Computed values

AgIn (P4mm), started as P4mm by SCAN (remark: doubtful) => density of states N(E) averaged over approximately EF ± 0.2 eV 0.338 states/eV per atom
rhombohedral ScGaAl2O6 (R3) by PBEsol (remark: doubtful) => mh* (harmonic average over directions) 1.070 m_0
tetragonal MnCoAs (P4/nmm) by r2SCAN (remark: doubtful: it includes the strain energy of another functional's geometry) => formation enthalpy -0.25 eV per atom
B1 hafnium nitride, -1.5% biaxial strain in the (001) plane by PET-OMat-S (machine-learned potential) => volume 11.4 Å3/atom [experiment: unstrained HfN (Fm-3m): volume 11.53 Å³/atom (diffraction)]